Au-Mg-In-Sn compound Au2MgInSn [P-6m2] | MACE-MPA-0 (machine-learned potential) | atomic volume: 23.4 Å³/atom
W-Mo compound WMo2 [Fmmm] | PBE | atomic volume: 15.9 Å³/atom
SnSSe [Cc] | PBE+D3 (remark: doubtful: it relaxed to a cell whose proportions differ from the given one's by over 8%) | atomic volume: 29.5 Å³/atom
elemental bismuth-IV, +1.6% (001) biaxial strain | PBEsol | atomic volume: 31.5 Å³/atom [lab value: unstrained Bi (R-3m): volume 34.99 Å³/atom (4 K, diffraction)]